DFT results

Compound; Symmetry; System; Functional; Result; measured
CaBN; C2/m, monoclinic; -; PBEsol; phonon-limited resistivity at 300 K 24.1 μΩ cm; -
RbLiHfTe3; Cmcm, orthorhombic; -; r²SCAN; net moment 0.00 μB/atom; -
Ba2SrI6; Immm, orthorhombic; -; r2SCAN+rVV10; "density 4.58 g/cm³; cohesive energy 3.68 eV/atom"; -
LaSbSe; P4/nmm, tetragonal; -; r²SCAN; energy of formation -1.76 eV/atom; -
Sr3Ca2SnS6; C2/m, monoclinic; -; HSE06; calculated least direct gap 3.02 eV; -
zeta-Nb2O5; -; -; HSE06; "electronic permittivity 5.09; lowest optical vibration at Γ 101 cm⁻¹; highest vibration at Γ, with the longitudinal shift 1005 cm⁻¹"; -
La3ScSb3; I4/mmm; -; r2SCAN+rVV10; energy of formation -1.30 eV/atom; -
KPtB; P-6m2; -; r²SCAN; "width of the clear window above the lowest plasmon 0.00 eV; width of the hyperbolic range of photon energy 1.26 eV; chroma C* 21; lightness L* 64; redness a* 0.00; yellowness b* -21"; -
PtZnSi; P4/nmm, tetragonal; -; r²SCAN; energy of formation -0.49 eV/atom; -
Sr2BiVO6; Cmc21, orthorhombic; -; r²SCAN; volume 16.6 Å³/atom; -
AlB2-type MoB2; -; -; r2SCAN, from the optical spectrum; plasma energy of the free electrons 8.41 eV; -
BaH(BH4); F-43m, cubic; -; r2SCAN+rVV10; volume 11.6 Å³/atom; -
CsMnAuTe2; Cmme, orthorhombic; -; r2SCAN+rVV10; net moment 0.00 μB/atom; -
GaSeI; P3m1, trigonal; -; HSE06; calculated band gap 0.87 eV; -
Sr3Si2N2; P21/m, monoclinic; -; r2SCAN, from the Fermi surface; mean plasma frequency 2.22 eV; -
TiBr2Cl4; P1, triclinic; -; an independent-particle absorption spectrum (r2SCAN+rVV10, shifted to HSE06's gap); "birefringence at 589 nm 1.477; refractive index at 589 nm 2.44; calculated height of the onset of absorption above the band gap 0.00 eV"; -
CdGa2O4 spinel; -; -; r²SCAN; volume 11.4 Å³/atom; -
BaAg2Sn2; I4/mmm, tetragonal; -; r²SCAN; volume 27.0 Å³/atom; volume = 26.26 Å³/atom (diffraction)
LiGeBr3; R-3, rhombohedral; gap: G0W0, wavelength: 589, thickness: 500; r2SCAN+rVV10 with independent particles and G0W0's gap, at 589 nm; "refractive index at 589 nm, if that lies below the direct gap 2.18; birefringence at 589 nm, if that lies below the direct gap 0.004"; -
AuPb2; I4/mcm, tetragonal; -; anisotropic Eliashberg theory in PBEsol; superconducting temperature by anisotropic Eliashberg theory 1.0 K; superconducting temperature = 3.15 K
KRh2Ge2; I4/mmm, tetragonal; -; r²SCAN; net moment 0.00 μB/atom; -
hexagonal La2O2S; -; -; PBEsol; "mean width of the phonons, as a share of their frequency, at 300 K by the Boltzmann equation in PBEsol 1.7 %; lattice thermal conductivity in its worst direction at 300 K by the Boltzmann equation in PBEsol 8.74 W/(m K); ratio of the best direction's lattice thermal conductivity to the worst's at 300 K by the Boltzmann equation in PBEsol 1.39; lattice thermal conductivity in its best direction at 300 K by the Boltzmann equation in PBEsol 12.17 W/(m K); free path beyond which half of the heat is carried at 300 K by the Boltzmann equation in PBEsol 73.7 nm; mean lattice thermal conductivity with one isotope of each element at 300 K by the Boltzmann equation in PBEsol 11.04 W/(m K)"; -
laitakarite (Bi4Se3); R-3m, rhombohedral; -; vdW-DF-cx; "density 8.53 g/cm³; energy above competing phases 0 meV/atom; states at Fermi level 0.06 per eV per atom"; -
ordered K1.5NaLi0.5Sb; P63/mmc, hexagonal; -; r2SCAN+rVV10; "density 2.42 g/cm³; cohesive energy 2.05 eV/atom"; -
Nb2Os; I4/mmm, tetragonal; -; r²SCAN; energy of formation -0.23 eV/atom; -
Ca4NiN3; Amm2; -; r2SCAN+rVV10; ratio of the highest to the middle plasma frequency 5.2; -
Pt2Pb; Fd-3m, cubic; -; r2SCAN+rVV10; energy of formation -0.15 eV/atom; -
MgAu2Sn2; P-4m2; -; r²SCAN; "width of the hyperbolic range of photon energy 0.00 eV; chroma C* 20; lightness L* 89; redness a* -3; yellowness b* 20; least plasma energy over polarisations 5.89 eV"; -
vacancy-ordered double perovskite Cs2PtI6; -; temperature: 300, doping: 20; scattering in proportion to the density of states in r2SCAN with spin-orbit coupling; "Seebeck coefficient with 10²⁰ electrons per cm³ at 300 K, with scattering in proportion to the density of states -67 μV/K; Seebeck coefficient with 10²⁰ holes per cm³ at 300 K, with scattering in proportion to the density of states 124 μV/K"; -
LiSrN; P42/mmc, tetragonal; -; r2SCAN+rVV10; "density 3.37 g/cm³; energy above competing phases -16 meV/atom; cohesive energy 3.43 eV/atom"; -
Pb2O(SO4); C2/m; -; r2SCAN+rVV10; net moment 0.00 μB/atom; -
Th3Mg2C; P4132; -; PBEsol; energy of formation -0.03 eV/atom; -